Ir9Sc3B4 in R-3m / PBE / cell volume per atom: 14 Å³ per atom
nitrate radical (NO3) in Cmme / r²SCAN+D4 / maximum on-site magnetic moment: 0.21 μB / saturation magnetization: 0.00 T / magnetic energy difference ΔE = E_other − EFM (lowest-energy other order): -1 meV per magnetic atom
Li2O3(O2) in Pmn21 / r2SCAN (remark: the magnetic order is undecided) / net magnetization: 0.0 μ_B/atom
Ti3Cr3O8 in R-3m, double counting: fixed, kelvin: 600 / PBEsol+DMFT at 600 K with a fixed double counting / magnetic-ion character at the poorer band edge in DMFT, set to 0 if gapless or if a wide band determines the gap: 0.0 %
K2MgPuO6 in Fm-3m / r2SCAN / net magnetization: 0.0 μ_B/atom
ilmenite magnesium metatitanate / G0W0 with the Bethe-Salpeter equation (from r²SCAN) / theoretical optical gap E_opt from G_0W_0 plus the Bethe-Salpeter equation: 4.83 eV / lowest direct excitonic transition energy from G₀W₀ and the Bethe–Salpeter equation: 4.85 eV / theoretical excitonic binding energy entering the optical bandgap: 1.08 eV [measured: band gap = 3.7 eV (298 K)]
La4B2Cl5 in Immm, treated as non-magnetic / r2SCAN / cell volume per atom: 27 Å³ per atom
Ni2NaF8 in P-1 / r²SCAN+rVV10 (remark: the magnetic order is undecided) / net magnetization: 0.1 μ_B/atom
Au3Tm in I4/mmm / PBE / mass density: 16.00 g/cm^3 / energy above the convex hull of competing phases: 41 meV/atom / electronic density of states at the Fermi level N(EF): 0.41 per eV per atom
Ir3Ta2HfGe3 in Imm2 / PBE / heat of formation: -0.6 eV atom⁻¹
Na3KCl4 in Pm-3m / r²SCAN0 / heat of formation: -2.1 eV atom⁻¹
SnCa3Cs2Sb4 in P42/mcm / PBE / mass density: 3.81 g/cm^3 / energy above the convex hull of competing phases: 71 meV/atom / cohesion energy: 2.77 eV atom⁻¹
AlFeLi2O4 in C2221 / a study of an altermagnet's splitting in HSE06 (with r²SCAN+U's k-mesh correction) / mean altermagnetic spin-splitting energy calculated with the HSE06 hybrid functional: 0.019 eV
double perovskite TaLa2LiO6 / PBE / theoretical band gap Eg: 3.9 eV
Mg5Sb2Te2 in F-43m / r2SCAN / net magnetization: 0.0 μ_B/atom
V4Mn3Cs4O15 in R3 / r²SCAN+U (remark: the magnetic order is undecided) / net magnetization: 0.2 μ_B/atom
Mg2Cd2SeS3 in Pmc21 / r²SCAN+rVV10 / mass density: 3.80 g/cm^3 / energy above the convex hull of competing phases: 36 meV/atom / cohesion energy: 3.47 eV atom⁻¹
Cu3Y4Ge5 in P-6m2 / r2SCAN / heat of formation: -0.7 eV atom⁻¹
platinum tetraiodide (PtI4) in P3121 / r²SCAN+rVV10 / net magnetization: 0.0 μ_B/atom
SnCo4Mn2Sb in P4/mmm, transition: Curie / PBE linear response, Monte Carlo / Curie point from linear-response theory: 1015 K
MgBe2O3 in P3m1 / r2SCAN / net magnetization: 0.0 μ_B/atom
Li2MnSO4F2 in P-1 / r²SCAN+U / mass density: 3.16 g/cm^3 / energy above the convex hull of competing phases: 17 meV/atom
matlockite (lead fluorochloride) in P4/nmm / r2SCAN / cell volume per atom: 20 Å³ per atom [measured: volume = 20.31 Å³/atom (diffraction)]
KY(SO4)2 in P-3m1 / HSE06 / theoretical minimum direct band gap: 7.15 eV / mass density: 2.63 g/cm^3